DFT results

Calculations on HfO2 [P4_2/nmc] ((001) in-plane biaxial strain of -2.4%) with DFT (r2SCAN) yield a lowest optical phonon at the zone centre (negative if imaginary) of 114.2 cm⁻¹, a mean lattice thermal conductivity at 300 K of 7.193 W/(m K), a lattice thermal conductivity across the c axis at 300 K of 8.079 W/(m K), a lattice thermal conductivity along the c axis at 300 K of 5.422 W/(m K) and a mean lattice thermal conductivity at 300 K with a single isotope of each element of 7.204 W/(m K). In experiments on unstrained HfO2 (monoclinic, P21/c), the thermal conductivity is 1.67 W/(m K) (311 K). In experiments on unstrained HfO2 (phase not stated), the thermal conductivity is 1.1 W/(m K) (298 K) and the thermal conductivity is 1.67 W/(m K) (311 K). With HSE06+D3(BJ), we obtain for HfZr2S2Se2Te2 [Cm] a theoretical band gap of 0.00 eV. With DFT (r2SCAN), we obtain for Mg2AuAg [P4/mmm] a phonon-limited resistivity at 300 K of 5.1 μΩ cm. With DFT-LDA, we obtain for Ca2In2O5 [I-42m] (remark: doubtful: it includes the strain energy of another functional's geometry) an energy of formation of -2.41 eV/atom. Calculations on Cu2Al2S3Te [C2] (+2.25% biaxial strain in the (100) plane) with DFT (PBEsol) (remark: doubtful) yield a mean electronic relative permittivity of 7.939 and a long-wavelength refractive index (mean over directions) of 2.818. Calculations on Ni2PdSn [I4/mmm] (on the lattice of Ni2AuSn) with DFT-LDA yield a density of states within about 0.4 eV of the Fermi level of 0.801 states/eV per atom. Calculations on Mg4Ag3Ga [P4/mmm] with hybrid DFT (HSE06) yield a density of states within about 0.2 eV of the Fermi level of 0.266 states/eV per atom. Calculations on SnSi5 [P2/m] with hybrid DFT (HSE06) yield a theoretical smallest direct gap of 0.606 eV. Calculations on Cd3ZnSe4 [R3m] (at 1 GPa) with optB88-vdW yield a theoretical smallest direct gap of 0.486 eV. With DFT (PBEsol), we obtain for In5AlP4As2 [P3m1] a bulk modulus of 59 GPa. With DFT (PBEsol), we obtain for cubic BAs [F-43m] ((110) in-plane biaxial strain of -1%) a lowest optical phonon at the zone centre (negative if imaginary) of 697.2 cm⁻¹, a mean lattice thermal conductivity at 300 K of 1234 W/(m K) and a mean lattice thermal conductivity at 300 K with a single isotope of each element of 1418 W/(m K). Measurements on unstrained BAs (zincblende, F-43m) find a thermal conductivity of 1300 W/(m K) (single crystal, 298 K, nearly defect-free). With RS-DDH, we obtain for BClBrI [P2_1/m] (at 2 gigapascals) a theoretical smallest direct gap of 5.377 eV. Calculations on ScAu2Al [Fm-3m] with DFT (r2SCAN) yield an energy of formation of -0.75 eV/atom. Calculations on LaAgAu3 [Imm2] with DFT (r2SCAN) yield an energy of formation of -0.55 eV/atom. With hybrid DFT (HSE06), we obtain for Ti6O [P-31m] ((11-20) in-plane biaxial strain of +1%) a density of states within about 0.2 eV of the Fermi level of 0.466 states/eV per atom, an energy relative to the unstrained cell of 2.573 meV/atom and a mean in-plane stress, positive in tension of 2.793 GPa. Calculations on Nb2Se [P4/nmm] with HSE06+D3(BJ) yield a volume of 17.2 Å³/atom. In experiments on Nb2Se (C2/m), the volume is 18.51 Å³/atom (diffraction). With hybrid DFT (HSE06), we obtain for CaSiN2 [I-42d] a lattice constant a of 5.219 Å, a lattice constant c of 7.034 Å, a density of 3.334 g/cm³ and a mean distance to the nearest neighbour of 1.918 Å. Calculations on LuFe2Si2 [I4/mmm] with HISS yield a lowest optical phonon at the zone centre (negative if imaginary) of 119.3 cm⁻¹. Calculations on ordered In0.25Al0.75P [I-42m] with hybrid DFT (HSE06) (remark: doubtful: it includes the strain energy of another functional's geometry) yield an energy of formation of -0.62 eV/atom. Calculations on WPt2Cu [P4/mmm] with EAM (force field) yield an elastic constant C44 of 71.99 GPa, a Poisson's ratio (Hill average) of 0.383, a longitudinal speed of sound in a polycrystal of 3.741 km/s, a transverse speed of sound in a polycrystal of 1.632 km/s and an elastic Debye temperature of 223.9 K. With hybrid DFT (HSE06), we obtain for HfNb2C2 [Immm] (remark: without LO-TO splitting) a top optical phonon of 657 cm-1. Calculations on CsZnBiF6 [P312] with HISS yield a mean electron mass of 1.01 m_e. With r2SCAN+D3(BJ)-ATM, we obtain for Hf4ZrS6Se4 [P3m1] a mean electron mass of 0.66 m_e. Calculations on Co2NiAl3 [C2/m] ((001)-plane biaxial strain: -4.5%, cell clamped out of plane) with DFT (PBEsol) yield a density of states within about 0.2 eV of the Fermi level of 0.376 states/eV per atom, an energy relative to the unstrained cell of 68.29 meV/atom and a mean in-plane stress, positive in tension of -23.06 GPa. With DFT (r2SCAN), we obtain for LaAu2AgZn2 [P-3m1] (constrained to the SrAu2AgZn2 lattice) a density of states within about 0.2 eV of the Fermi level of 0.586 states/eV per atom, a Drude plasma energy (mean over directions) of 5.041 eV, a Drude plasma energy (in the basal plane) of 5.666 eV, a Drude plasma energy (along c) of 3.466 eV, a resistivity times mean free path, ρλ (mean over directions) of 11.79 10⁻¹⁶ Ω m² and a resistivity times mean free path, ρλ (in the basal plane) of 9.941 10⁻¹⁶ Ω m². Calculations on Sr2MnO2F2 [I4/mmm] with DFT (r2SCAN) (remark: not the ground state) yield a density of states within about 0.2 eV of the Fermi level of 0.268 states/eV per atom and a spin polarisation near the Fermi level of -82.42 %. With hybrid DFT (HSE06), we obtain for MgMn5SSe5 [Cm] (remark: not the ground state) a theoretical band gap of 1.18 eV. With hybrid DFT (HSE06), we obtain for RhCu5 [Cmmm] (strained +5.4% in shear between [100] and [001]) a theoretical band gap of 0.00 eV. Calculations on ordered Sr0.5Ca0.5O [I4_1/amd] with DFT (r2SCAN) yield a volume of 15.6 Å³/atom. Calculations on FrBe2BO3F2 [R32] ((0001) in-plane biaxial strain of +1%) with hybrid DFT (HSE06) yield a theoretical smallest direct gap of 7.385 eV. With DFT (PBEsol), we obtain for BeGePAs [I2_12_12_1] a hole mass (harmonic mean over directions) of 0.215 m_e, a shear modulus (Hill average) of 59.05 GPa, a Young's modulus (Hill average) of 143.0 GPa, a highest zone-centre vibration of the computed cell of 583.1 cm⁻¹, a Poisson's ratio (Hill average) of 0.210 and a longitudinal speed of sound in a polycrystal of 6.165 km/s. Calculations on AgGaGeSeS3 [P1] with DFT (PBEsol) yield a shear modulus (Hill average) of 19.11 GPa, a Young's modulus (Hill average) of 49.02 GPa, a Poisson's ratio (Hill average) of 0.283, a longitudinal speed of sound in a polycrystal of 3.767 km/s and a transverse speed of sound in a polycrystal of 2.073 km/s.